DFT results

Formula  Symmetry  System  Functional  Remark  Result  measured
Pb2MoO5  C2/m  uniaxial [100] strain of +3%, laterally clamped  PBEsol+U  -  calculated E_gap 2.88 eV  unstrained Pb2MoO5 (C2/m): band gap = 4.25 eV (single crystal, optical absorption edge)
Pb3HfZrTiO9  P3m1  +1% (0001) biaxial strain  revPBE  -  strain energy per atom 2.384 meV atom⁻¹; mean in-plane stress (negative in compression) 2.608 GPa  -
MgZnTe2  P3m1  under biaxial strain of +2% in the (0001) plane, other dimensions fixed  PBE+D3(BJ)  -  calculated E_gap 1.25 eV  -
LiAgIn2Se4  I-4  -  PBE+D3  -  cell volume per atom 26.9 Å³ per atom  -
In4Se3S  P3m1  P3m1-type order, 0% pairs of dissimilar atoms  SCAN  -  harmonic mean of the directional hole effective masses 0.192 m_0  -
Ag2InGaSe4  I-4  -  r2SCAN  -  calculated E_gap 0.62 eV  AgGa0.5In0.5Se2 (alloy, I-42d): band gap = 1.4 eV (optical transmission edge)
Sr2TiNbO6  P4/mmm  -  r2SCAN+rVV10  -  near-Fermi-level density of states (DOS, window half-width ≈ 0.2 eV) 0.193 states/eV per atom  -
TaMoO4  -  sheet  RPBE  -  near-Fermi-level density of states (DOS, window half-width ≈ 0.2 eV) 0.296 states/eV per atom  -
FeCoPdCu  Pmmm  +1.5% (001) biaxial strain  LAK  -  magnetic moment 1.35 μ_B/atom  -
InAl2P2Sb  P3m1  constrained to the InAl2P2As lattice  PBE  -  lowest ω_opt(Γ) (< 0 if imaginary) 38.68 cm⁻¹  -
Pb2TlNbO6  Amm2  -  LDA  -  calculated minimum direct band gap 1.927 eV  -
MgZn2O3  I-4m2  +0.5% (100) biaxial strain  rigid-ion Morse (force field)  -  strain energy per atom 0.390 meV atom⁻¹; mean in-plane stress (negative in compression) 1.063 GPa  -
Ca2MnCoO6  P4/mmm  -  PET-OMat-S (machine-learned potential)  -  bulk modulus K 130 GPa  -
Zr3GeO8  Pmm2  -  PBEsol  -  E_f -3.00 eV per atom  -
CsReS4  I4_1/amd  -  PBEsol  -  E_f -0.52 eV per atom  -
CdHgS2  P3m1  +0.8% (10-10) biaxial strain  PBEsol  -  lowest ω_opt(Γ) (< 0 if imaginary) 32.99 cm⁻¹  -
AlInN2  R-3m  -  LDA  doubtful: it includes the strain energy of another functional's geometry  E_f -0.64 eV per atom  -
WNb3S7Se  P3m1  -  WC  doubtful  near-Fermi-level density of states (DOS, window half-width ≈ 0.4 eV) 0.534 states/eV per atom  -
Ba2SnTiO6  P4/mmm  +0.5% (110) biaxial strain  CHGNet 0.3.0 (machine-learned potential)  -  cell volume per atom 14.0 Å³ per atom  -
CoNi2GeAl2  P4mm  uniaxial [110] strain of +2.4%  WC  -  magnetic moment 0.10 μ_B/atom  -
In4TeSeS2  P3m1  -  PBE+D3(BJ)  -  unit cell dimension a 4.030 Å; c 16.66 Å; crystal density 5.171 g/cm³; nearest-neighbor distance averaged over all atoms 2.650 Å  -
LuBiAl2O6  Fm-3m  -  PBE+D3(BJ)  -  cell volume per atom 10.2 Å³ per atom  -
FeNi2TeO6  R3  +2% (0001) biaxial strain  PET-OMat-S (machine-learned potential)  not the ground state  strain energy per atom 8.241 meV atom⁻¹; mean in-plane stress (negative in compression) 5.834 GPa  -
orthorhombic ZnGeN2  Pna21  +4.5% shear strain between [001] and [010]  PBE  -  electron effective mass m* 0.19 m_0  -
InGaAs2  C2  P-4m2 ordering  PET-OMAD-S (machine-learned potential)  -  E − E(C2 ordering) 7.032 meV atom⁻¹  -
CaFCl  P4/nmm  -  LDA  -  C33 89.27 GPa; C44 41.13 GPa; Poisson's ratio from the Hill-averaged bulk and shear moduli 0.284; longitudinal wave velocity of the polycrystalline aggregate 6.001 km s⁻¹; polycrystalline shear wave velocity 3.298 km s⁻¹; elastic Debye temperature θ_D 435.6 K  -
FePt3  P4/mmm  -  PBEsol  -  E_f -0.19 eV per atom  FePt3 (Pm-3m): formation enthalpy = -82.78 kJ/mol (high-temperature direct synthesis calorimetry)
Hf2GeSiO8  Cmm2  -  PBEsol  -  lowest ω_opt(Γ) (< 0 if imaginary) 67.27 cm⁻¹  -
GaCBr  P-3m1  -  rev-vdW-DF2  -  near-Fermi-level density of states (DOS, window half-width ≈ 0.2 eV) 0.139 states/eV per atom  -
h-BN  P63/mmc  -  LDA  -  electron effective mass m* 0.49 m_0  -
CuS  F-43m  -  r2SCAN  doubtful: it includes the strain energy of another functional's geometry  E_f -0.28 eV per atom  CuS (covellite, P63/mmc): formation enthalpy = -53.1 kJ/mol (298.15 K)
realgar (AsS)  P21/c  +3.6% shear strain between [010] and [001]  rev-vdW-DF2  -  calculated E_gap 1.31 eV  unstrained AsS (realgar, P21/c): band gap = 2.5 eV